Calculated properties

MoTaSe4 in R3m by r2SCAN+rVV10 -> largest atomic magnetic moment 0.33 μB, magnetization 0.06 T, magnitude of the spin polarization at the Fermi level 29 %, min(E_non-FM) − EFM 0.0 meV per magnetic atom
Be3Ru in Fm-3m by r2SCAN meta-GGA -> formation energy per atom -0.22 eV/atom
InCdPd2 in Fm-3m by r2SCAN meta-GGA -> formation energy per atom -0.54 eV/atom
Ti2CO in R-3m by r2SCAN meta-GGA -> mean interband contribution to Im ε between 800 and 2500 nm 5.3, mean absorption cross section per unit volume of a small sphere in water at wavelengths from 700 to 1350 nm 4.4 μm² per μm³, mean absorption cross section per unit volume of a small sphere in water at wavelengths from 400 to 700 nm 32.7 μm² per μm³
NbAuK2O4 in Amm2 by HSE06 hybrid DFT -> theoretical minimum direct band gap 3.15 eV
GeIr2Se3 in P2_1 by r2SCAN+rVV10 -> total magnetic moment per atom 0.00 Bohr magnetons per atom
Cd2S2O4 in I-42d by r2SCAN meta-GGA -> theoretical band gap 3.23 eV
Hg3IrTm4 in Cmmm by r2SCAN meta-GGA -> formation energy per atom -0.72 eV/atom
aluminum oxyiodide in Pca2_1 by r2SCAN+rVV10 -> volume 22.6 Å3/atom
Li2PbO3 in C2/c by r2SCAN meta-GGA -> formation energy per atom -1.58 eV/atom
α-Be17Ti2 by PBEsol, at 300 K with vibrations -> atomic volume at 300 K with phonon contributions (PBEsol) 8.82 Å3/atom
BiIn3Li in Cm by r2SCAN+rVV10 -> density 7.24 g/cm3, formation energy ΔEcp relative to the most competing phases 58 meV atom⁻¹, cohesive energy 2.54 eV/atom, electronic DOS g(EF) 0.32 per eV per atom
SnCd2Se4 in P-42m by r2SCAN meta-GGA -> high-frequency dielectric constant ε∞ (r2SCAN) 6.69
Pt3Li5Sb3 in R3m by r2SCAN meta-GGA -> density 8.45 g/cm3, formation energy ΔEcp relative to the most competing phases 111 meV atom⁻¹, cohesive energy 3.57 eV/atom, electronic DOS g(EF) 0.36 per eV per atom
Ti5B4N3 in P-3m1 by r2SCAN meta-GGA -> formation energy per atom -1.50 eV/atom
PaAs in Fm-3m by GGA-PBEsol -> resistivity of a square wire of width 8 nm at 300 K 20.5 μΩ·cm
MoTiZr2Sb2 in P-4m2 by GGA-PBEsol -> total magnetic moment per atom 0.00 Bohr magnetons per atom
NbS2F2 in P-1 by r2SCAN meta-GGA -> formation energy per atom -2.05 eV/atom
Cs2Mo3O12Te in P6_3 by r2SCAN meta-GGA -> volume 16.3 Å3/atom [expt.: volume = 16.10 Å³/atom (293 K, diffraction)]
ZnCo2B2 in Cmmm by r2SCAN+rVV10 -> volume 8.9 Å3/atom
TaMoSe3Br in P3m1 by r2SCAN+D4 -> conduction-band density of states effective mass 2.02 mₑ, minimum energy separation to the next conduction band for states near the CBM 1.29 eV, electron effective mass in the lightest direction 0.51 mₑ, splitting between the lowest and next conduction bands at the conduction band minimum 1.43 eV, hole density-of-states effective mass 3.04 mₑ, minimum VB1–VB2 splitting over states near the VBM 0.93 eV
Pt2PdSi in I4/mcm by r2SCAN meta-GGA -> total magnetic moment per atom 0.00 Bohr magnetons per atom
Ga3Mg2Li in P-3m1 by r2SCAN meta-GGA -> energy width of the hyperbolic regime 0.18 eV, CIELAB chroma C*ab 5, L* 92, CIE a* -3, yellowness (b*) 4, minimum plasma energy over polarizations 5.63 eV
La2GeSiSe in R3m by r2SCAN+rVV10 -> density 6.08 g/cm3, formation energy ΔEcp relative to the most competing phases -4 meV atom⁻¹, cohesive energy 5.40 eV/atom, electronic DOS g(EF) 0.39 per eV per atom